Formula  Symmetry  System  expt.  Functional  Remark  Result
Sn2GeSi  R3m  -  -  DFT (PBE)  -  electronic density of states near the Fermi level (within about 0.2 eV) 0.173 states/eV per atom; average vF 4.864 10⁵ m/s
NiMn  R-3m  +3% biaxial strain in the (0001) plane  -  DFT (PBEsol)  -  electronic density of states near the Fermi level (within about 0.2 eV) 1.675 states/eV per atom; average vF 2.755 10⁵ m/s
γ-Ge3N4  -  -  density 6.57 g/cm³ (γ, spinel), a = 8.213 Å (powder, X-ray diffraction)  DFT (PBEsol)  -  density 6.521 g/cm^3; average nearest-neighbour interatomic distance 1.925 Å; a 8.233 Å; mean radius of the first coordination shell around the germanium site 1.970 Å
tetragonal SrPbSi2O6  P4/mmm, No. 123  -  -  DFT (PBEsol)  doubtful: it includes the strain energy of another functional's geometry  E_form -2.4 eV atom⁻¹